Calculated properties

Within DFT-r2SCAN, Ir5 Pt4(301) surface [No. 139] is found to have a workfunction of 5.6 eV. Ge3 Pr1 Rh1(110) surface [No. 107] was studied in DFT-r2SCAN, where its workfunction equals 4.1 eV. Within DFT-r2SCAN, EuGe2-type calcium disilicide(10-11) surface [No. 164] is found to have a workfunction of 3.6 eV. Within r²SCAN+rVV10, the (10-2) surface of In5Te [P-1] is found to have a workfunction of 4.1 eV. Within DFT-r2SCAN, Fe8 Ga2 Si1(51-1) surface [No. 12] is found to have a workfunction of 4.7 eV. Within DFT-r2SCAN, Ga3 Pr1 Zn1(110) surface [No. 107] is found to have a workfunction of 3.8 eV. Within DFT-r2SCAN, the (11-22) surface of Zr2Fe3Si [P63/mmc] is found to have a workfunction of 3.8 eV. Rh2 Si1 Zr1(021) surface [No. 63] was studied in DFT-r2SCAN, where its workfunction equals 3.8 eV. C40 tantalum disilicide(10-12) surface was studied in DFT-r2SCAN, where its workfunction equals 4.9 eV. When TaSi2 (P6422) is measured, the work function is 4.75 eV. B1 Co1 Fe1(101) surface [No. 69] was studied in DFT-r2SCAN, where its workfunction equals 4.4 eV. The (411) surface of Na8Cd [I4/mmm] was studied in r²SCAN+rVV10, where its workfunction equals 2.9 eV. N1 Ta3 Zn3(110) surface [No. 227] was studied in DFT-r2SCAN, where its workfunction equals 4.4 eV.